First-principles data

With HSE06 hybrid DFT, we obtain for Cs$_{2}$Tl$_{3}$Mg$_{2}$F$_{9}$ [I4/mmm, #139] a calculated lowest direct bandgap of 4.94 eV.
Calculations on SrV$_{2}$F$_{6}$ [P-31m, #162] with r2SCAN meta-GGA yield an E$_{form}$ of -3.4 eV/atom.
Calculations on Sr$_{3}$Sc$_{2}$Si$_{3}$O$_{12}$ [Ia-3d, #230] with r2SCAN meta-GGA yield a cell volume per atom of 12 Å³ per atom.
Calculations on monoclinic Ba$_{2}$BiSbO$_{6}$ with DFT (PBE) yield a theoretical density of 7.21 g/cm^3, a decomposition energy ΔE$_{d}$ (compound minus competing phases) of -28 meV atom⁻¹ and an atomisation energy per atom of 4.78 eV/atom.
With r2SCAN+rVV10, we obtain for BaHgCdAs$_{2}$ [I-4m2, #119] a magnetic moment per atom of 0.0 μB per atom.
With r2SCAN meta-GGA, we obtain for LaScSe$_{3}$ [Cmcm, #63] a cell volume per atom of 25 Å³ per atom.
Measurements on BaMoO4 (I41/a) find an optical gap of 4.47 eV (scheelite, powder, ball-milled 30 min at 850 rpm, crystallite size 27 nm, UV-Vis absorption). Calculations on scheelite-type BaMoO$_{4}$ with HSE06 hybrid DFT yield a calculated lowest direct bandgap of 5.59 eV.
Calculations on Rh3Pb2S2 [R-3m] with r2SCAN meta-GGA yield an E$_{form}$ of -0.5 eV/atom.
Calculations on Sr$_{2}$ZnO$_{2}$Cl$_{2}$ [I4/mmm, #139] with HSEsol yield a calculated lowest direct bandgap of 5.03 eV, a theoretical density of 4.67 g/cm^3 and a decomposition energy ΔE$_{d}$ (compound minus competing phases) of 10 meV atom⁻¹.
In experiments on CoO(OH) (P63/mmc), the volume is 7.77 Å³/atom (diffraction). With r2SCAN+U, we obtain for CoO(OH) [Pmn2$_{1}$, #31] a cell volume per atom of 7 Å³ per atom.
Calculations on Cs$_{2}$CoO$_{3}$ [C2/m, #12] (pH: 14) with a Pourbaix diagram (r2SCAN+U, with tabulated energies of ions and oxides) yield a ΔG$_{pbx}$ (pH 14, 1.23 V) of 0.49 eV/atom, a fraction of non-O, non-H atoms dissolved or released as gas at pH 14 and 1.23 V of 67 % and a volume of oxygen-bearing solid decomposition products relative to the original volume at 1.23 V and pH 14 of 0.2.
With r2SCANh, we obtain for Ca2SiS4 [Fd-3m] a calculated VBM–CBM gap of 1.7 eV.
Calculations on LuPdB [P63/mmc] with r2SCAN meta-GGA yield an E$_{form}$ of -0.5 eV/atom.
Calculations on Te4I2Br2 [Cm] with r2SCAN+rVV10 yield an E$_{form}$ of -0.1 eV/atom.
Experimentally, PbI2 (P-3m1) has a band gap of 2.5 eV. Calculations on PbI2 [Pa-3] with HSE06 hybrid DFT yield a calculated VBM–CBM gap of 2.9 eV.
Calculations on Rb2NiPdF6 [I4/mmm] with HSE06 hybrid DFT yield a cell volume per atom of 16 Å³ per atom.
With DFT (PBE), we obtain for Cu4TiS4 [R3m] a theoretical density of 4.31 g/cm^3, a decomposition energy ΔE$_{d}$ (compound minus competing phases) of -54 meV atom⁻¹ and an atomisation energy per atom of 4.13 eV/atom.
With HSEsol, we obtain for PbTi$_{2}$O$_{6}$ [P-31m, #162] a cell volume per atom of 11 Å³ per atom.
As measured, BaMgF4 (Cmc21) has a density of 4.5 g/cm³. Calculations on BaMgF$_{4}$ [P-62m, #189] with r2SCAN meta-GGA yield a theoretical density of 4.48 g/cm^3, a decomposition energy ΔE$_{d}$ (compound minus competing phases) of 110 meV atom⁻¹ and an atomisation energy per atom of 5.12 eV/atom.
Calculations on Sr$_{7}$Fe$_{2}$O$_{10}$ [R-3m, #166] with r2SCAN+U yield a maximum local magnetic moment of 3.69 μB, a J$_{s}$ of 0.00 T and an energetic preference for ferromagnetism over the lowest-lying alternative ordering of -89 meV per magnetic atom.
Calculations on USiB [Pnma] with r2SCAN meta-GGA yield a magnetic moment per atom of 0.0 μB per atom.
Calculations on CoSc$_{2}$CrO$_{6}$ [R3, #146] with DFT (PBE) yield a calculated lowest direct bandgap of 0.88 eV.
Experimentally, CaCO3 (R-3c) has a cohesive energy of 5.916 eV per atom. Experimentally, CaCO3 (trigonal (marble), R-3c) has a density of 2.71 g/cm³. With r2SCAN+rVV10, we obtain for CaCO$_{3}$ [P-1, #2] a theoretical density of 2.83 g/cm^3, a decomposition energy ΔE$_{d}$ (compound minus competing phases) of 13 meV atom⁻¹ and an atomisation energy per atom of 6.16 eV/atom.
With r2SCAN meta-GGA, we obtain for Mg$_{2}$SiS$_{4}$ [I-42m, #121] a theoretical density of 2.08 g/cm^3 and an atomisation energy per atom of 4.12 eV/atom.